Simulation summary

1. cubic Li<sub>7</sub>Pt (Fm-3m), (001) plane strained biaxially by +1%: MS-B86bl volume 16 Å³ per atom
2. tetragonal Al<sub>8</sub>Ru<sub>2</sub>Ni<sub>3</sub>Rh<sub>3</sub> (P4/mmm), P4/mmm site ordering, fraction of unlike pairs = 83%: r2SCAN+rVV10 volume 13 Å³ per atom
3. tetragonal C<sub>4</sub>H<sub>8</sub>I<sub>4</sub>Sn (P-42<sub>1</sub>c), external pressure of 6 GPa: CHGNet 0.3.0+D3(BJ) (machine-learned potential) volume 14 Å³ per atom [observed: C4H8I4Sn (P-421c) at ambient pressure: volume = 19.25 Å³/atom (298 K, diffraction)]
4. orthorhombic ordered MnSe<sub>0.5</sub>Te<sub>0.5</sub> (Pmmn), (001) plane strained biaxially by +1%: r²SCAN (remark: not the ground state) volume 23 Å³ per atom
5. orthorhombic Al<sub>4</sub>GeO<sub>4</sub> (Cmc2<sub>1</sub>): SevenNet-l3i5 (machine-learned potential) volume 16 Å³ per atom
6. triclinic C<sub>4</sub>H<sub>6</sub>Cl<sub>10</sub>Sn<sub>4</sub> (P-1): PET-MAD-S 1.6+D3(BJ) (machine-learned potential) volume 21 Å³ per atom
7. PdPtSi2 (Pmc21): rVV10 volume 16 Å³ per atom
8. cubic Cu<sub>4</sub>IrTa (F-43m): LDA volume 12 Å³ per atom
9. Zn7HgSe7Te (P3m1): PET-OMat-S (machine-learned potential) volume 25 Å³ per atom
10. tetragonal zinc germanate (I-42d): PBEsol+U volume 11 Å³ per atom [observed: Zn2GeO4 (R-3): volume = 13.41 Å³/atom (diffraction)]
11. rhombohedral GaHf<sub>2</sub>C (R3m): r²SCAN volume 16 Å³ per atom
12. orthorhombic AlZnSr<sub>6</sub> (Cmmm): BEEF-vdW volume 43 Å³ per atom
13. NaAu3HfTe4 (P-43m), +3.6% biaxial strain in the (001) plane: PET-MAD-S 1.6+D3(BJ) (machine-learned potential) volume 31 Å³ per atom
14. Pt (Fm-3m): PET-OMat-S (machine-learned potential) volume 16 Å³ per atom [observed: volume = 15.08 Å³/atom (diffraction)]
15. trigonal FeCdRbCsH<sub>6</sub> (P3m1): GGA-PBEsol volume 16 Å³ per atom
16. monoclinic Zn<sub>6</sub>AgRuSr<sub>2</sub> (C2/m): GGA-PBEsol volume 22 Å³ per atom
17. AsBr5Sr4 (C2/m): PET-MAD-S 1.6 (machine-learned potential) volume 36 Å³ per atom
18. Y2C3N6 (R-3c), +3.6% biaxial strain in the (0001) plane: GGA-PBEsol volume 17 Å³ per atom
19. orthorhombic ordered NaBr<sub>0.5</sub>I<sub>0.5</sub> (Imma): HSE volume 30 Å³ per atom
20. hexagonal tin monosulfide (P-6m2): GGA-PBEsol volume 23 Å³ per atom [observed: SnS (Pnma): volume = 24.19 Å³/atom (diffraction)]
21. tetragonal Bi<sub>2</sub>Sr<sub>4</sub>Se (I4/mmm): r²SCAN volume 40 Å³ per atom
22. Bi2Cs2K2Zn (R-3m): N12 volume 51 Å³ per atom
23. Cd8RhU2 (P4/mmm): rVV10 volume 24 Å³ per atom
24. orthorhombic Sc<sub>3</sub>Se<sub>2</sub>S (Immm): PET-MAD-S 1.6 (machine-learned potential) volume 19 Å³ per atom
25. trigonal Ni<sub>3</sub>Co<sub>5</sub>Pt<sub>2</sub> (P3m1): GGA-PBEsol volume 12 Å³ per atom
26. rhombohedral Sn<sub>6</sub>AuCu (R-3): r²SCAN volume 24 Å³ per atom
27. SnSi4C (P3m1), -2% biaxial strain in the (0001) plane: rev-vdW-DF2 volume 18 Å³ per atom
28. monoclinic Ni<sub>3</sub>Ag<sub>7</sub> (C2/m): PET-OMat-S (machine-learned potential) volume 16 Å³ per atom
29. tetragonal Cu<sub>4</sub>MnS<sub>5</sub> (I-4): r²SCAN volume 18 Å³ per atom
30. BaZrIrAl (F-43m): WC volume 20 Å³ per atom
31. trigonal Zn<sub>5</sub>MgSe<sub>2</sub>Te<sub>4</sub> (P3m1): GGA-PBEsol volume 27 Å³ per atom
32. trigonal WSi<sub>7</sub>C<sub>8</sub> (P3m1): r²SCAN volume 11 Å³ per atom